Simulation summary

ZrNb3C4 (I4/mmm) by r2SCAN => theoretical bandgap 0.0 eV
CaHg2Te3 (Cc) by r²SCAN+rVV10 => theoretical bandgap 0.8 eV
YAlTeO₆ (No. 163) by HSE06 => theoretical bandgap 5.6 eV
BaNi₂F₆ (No. 162) by HSE06 => theoretical bandgap 6.2 eV
LiGaGe₂Te₆ (No. 9) by HSEsol => theoretical bandgap 1.1 eV
BaAg₂SiTe₄ (No. 23) by HSE06 => theoretical bandgap 0.2 eV
AgCuCdSiS₄ (No. 82) by HSE06 => theoretical bandgap 2.1 eV
In₃AsS₃ (No. 160) by G0W0 with spin-orbit coupling => theoretical bandgap 0.7 eV
Cs₁₂Rb₃Au₄ (No. 229) by r2SCAN => theoretical bandgap 0.0 eV
BaPt₂Al (No. 62) by r2SCAN => theoretical bandgap 0.0 eV
TiGeO4 (Cmmm) by r²SCANh => theoretical bandgap 2.6 eV
SnSe (tin(II) selenide) (No. 160) by HSE06 => theoretical bandgap 0.2 eV [experimental value: SnSe (orthorhombic GeS type, Pnma): band gap = 0.9 eV]
Ba₅Dy₈Zn₄O₂₁ (No. 87) by PBE0 (remark: 4f levels left out) => theoretical bandgap 5.6 eV
MgCd₃S₄ (No. 121) by HSE06 => theoretical bandgap 2.7 eV
Mg₂GaSbN₄ (No. 7) by HSE06 => theoretical bandgap 2.9 eV
Li₂SnSe₃ (No. 9) by HSE06 => theoretical bandgap 2.2 eV
MgCd4O5 (I-4) by HSE06 => theoretical bandgap 1.6 eV
orthorhombic LaScO3 (Pnma) by G0W0 with spin-orbit coupling => theoretical bandgap 7.0 eV [experimental value: band gap = 6.0 eV (onset of optical conductivity)]
YTiSbO₆ (No. 33) by HSE06 => theoretical bandgap 4.5 eV
Li3VSe4 (P-43m) by HSE06 => theoretical bandgap 2.5 eV
SrTi(BO₃)₂ (No. 148) by HSE06 => theoretical bandgap 4.9 eV
MgCrVO₄ (No. 74) by HSE06 => theoretical bandgap 2.7 eV
YSc₃O₆ (No. 206) by HSE06 => theoretical bandgap 5.4 eV
CuMg₃O₄ (No. 221) by HSE06 => theoretical bandgap 0.7 eV
FeGa₃ (iron trigallide) (No. 136) by HSE06 => theoretical bandgap 1.0 eV
ZnAlON (No. 29) by DD-r²SCANH with spin-orbit coupling => theoretical bandgap 4.6 eV
L21 Co₂TaAl by r2SCAN => theoretical bandgap 0.0 eV
Sc₂Rh₅P₂ (No. 123) by r²SCAN+rVV10 => theoretical bandgap 0.0 eV
Zn2TaN3 (Cmc21), start: r²SCAN by GW (G0W0 from r²SCAN) => theoretical bandgap 3.6 eV [experimental value: Zn2TaN3 (alloy, P63mc): band gap = 2.4 eV (film, UV-Vis absorption)]
chalcopyrite CuBSe₂ by HSE06 => theoretical bandgap 2.4 eV
delafossite CuInO2 (R-3m) by HSE06 => theoretical bandgap 1.7 eV
Mg₂HgF₆ (No. 162) by DD-RSH-CAM with spin-orbit coupling => theoretical bandgap 8.7 eV